Al4SiC4 (P63mc) (+1.5% biaxial strain in the (0001) plane, other dimensions held) was studied in HSE06 hybrid DFT (remark: without LO-TO splitting), where its highest zone-center phonon equals 923 cm-1.

Be2CuGaSe4 (I-42m) was studied in HSE06 hybrid DFT (remark: without LO-TO splitting), where its highest zone-center phonon equals 518 cm-1.

CsInS2 (No. 119) was studied in PET-OMAD-S (machine-learned potential) (remark: without LO-TO splitting), where its highest zone-center phonon equals 285 cm-1.

PdTiZr (No. 129) was studied in r2SCAN meta-GGA (remark: without LO-TO splitting), where its highest zone-center phonon equals 294 cm-1.

BaScO2F (P4/mmm) was studied in DFT (PBEsol) (remark: without LO-TO splitting), where its highest zone-center phonon equals 503 cm-1.

Within DFT-LDA, CdSn2Y (No. 123) (remark: without LO-TO splitting) is found to have a highest zone-center phonon of 179 cm-1.

PtS3TeZr (No. 156) (-0.5% biaxial strain in the (0001) plane) was studied in r2SCAN+D3(BJ) (remark: without LO-TO splitting), where its highest zone-center phonon equals 334 cm-1.

Within DFT (PBEsol), CaSiTeO6 (P-6c2) (+3% uniaxial strain along [0001]) (remark: without LO-TO splitting) is found to have a highest zone-center phonon of 798 cm-1.

Within r2SCAN meta-GGA, BiOSbSr4 (No. 107) (remark: without LO-TO splitting) is found to have a highest zone-center phonon of 283 cm-1.

HfTi4Mn (C2/m) was studied in HSE06 hybrid DFT (remark: without LO-TO splitting), where its highest zone-center phonon equals 322 cm-1.

O7Sc2SiSn (No. 8) (on the lattice of Sc2SnGeO7) was studied in DFT (PBEsol) (remark: without LO-TO splitting), where its highest zone-center phonon equals 1013 cm-1.

Cd2HgMgS4 (No. 6) (+2.4% uniaxial strain along [001]) was studied in r2SCAN meta-GGA (remark: without LO-TO splitting), where its highest zone-center phonon equals 332 cm-1.

NbZn2 (No. 139) was studied in HSE06 hybrid DFT (remark: without LO-TO splitting), where its highest zone-center phonon equals 211 cm-1.

Within DFT (PBEsol), P2Ru3 (No. 164) (remark: without LO-TO splitting) is found to have a highest zone-center phonon of 417 cm-1.

Within optPBE-vdW, As2Cd (No. 98) (remark: without LO-TO splitting) is found to have a highest zone-center phonon of 235 cm-1.

Within PET-OMat-S (machine-learned potential), MnPt5 (Cmmm) (remark: without LO-TO splitting) is found to have a highest zone-center phonon of 198 cm-1.

Within MACE-MPA-0 (machine-learned potential), Zn3V2O8 (P-1) (at 5 GPa) (remark: without LO-TO splitting) is found to have a highest zone-center phonon of 872 cm-1.

SnGeSeTe (P21/m) was studied in r2SCAN+rVV10 (remark: without LO-TO splitting), where its highest zone-center phonon equals 206 cm-1.

BaO18Pb2V6 (No. 5) (+1.5% shear strain between [001] and [010]) was studied in DFT (PBEsol) (remark: without LO-TO splitting), where its highest zone-center phonon equals 965 cm-1.

Within PET-OMAD-S (machine-learned potential), Pb4PdPt (No. 123) (remark: without LO-TO splitting) is found to have a highest zone-center phonon of 114 cm-1.

Within r2SCAN meta-GGA, CaBe2PAs (I4mm) (remark: without LO-TO splitting) is found to have a highest zone-center phonon of 564 cm-1.

Within HSE06 hybrid DFT, BaInSr2 (No. 99) (on the lattice of Sr2BaAl) (remark: without LO-TO splitting) is found to have a highest zone-center phonon of 103 cm-1.

Within HSE06 hybrid DFT, Cu2ScY (No. 225) (remark: without LO-TO splitting) is found to have a highest zone-center phonon of 202 cm-1.

PRbZn (No. 129) was studied in optPBE-vdW (remark: without LO-TO splitting), where its highest zone-center phonon equals 257 cm-1.

Within DFT-LDA, cubic TiS2 (Fd-3m) (+6.75% shear strain between [110] and [001]) (remark: without LO-TO splitting) is found to have a highest zone-center phonon of 403 cm-1.

Cd3HgSe4 (No. 215) was studied in HSE06 hybrid DFT (remark: without LO-TO splitting), where its highest zone-center phonon equals 178 cm-1.

BaCdTe2 (No. 119) was studied in r2SCAN meta-GGA (remark: without LO-TO splitting), where its highest zone-center phonon equals 141 cm-1.

AuIrPtZr (No. 47) was studied in r2SCAN meta-GGA (remark: without LO-TO splitting), where its highest zone-center phonon equals 185 cm-1.

S2Sn (No. 166) was studied in r2SCAN+D3(BJ) (remark: without LO-TO splitting), where its highest zone-center phonon equals 362 cm-1. As measured, S2Sn (P-3m1) has a highest zone-centre phonon of 339 cm⁻¹ (single crystal, room-temperature far-infrared reflectivity).

GeSiTa2Ti2 (No. 99) was studied in SevenNet-0 (machine-learned potential) (remark: without LO-TO splitting), where its highest zone-center phonon equals 355 cm-1.

Within rev-vdW-DF2, 3R-S2Ta (+2% biaxial strain in the (0001) plane) (remark: without LO-TO splitting) is found to have a highest zone-center phonon of 395 cm-1. In experiments on unstrained S2Ta (2H, P63/mmc), the highest zone-centre phonon is 400 cm⁻¹ (Raman spectroscopy).

ErNaSe2 (No. 166) was studied in PET-OMat-S (machine-learned potential) (remark: without LO-TO splitting), where its highest zone-center phonon equals 182 cm-1.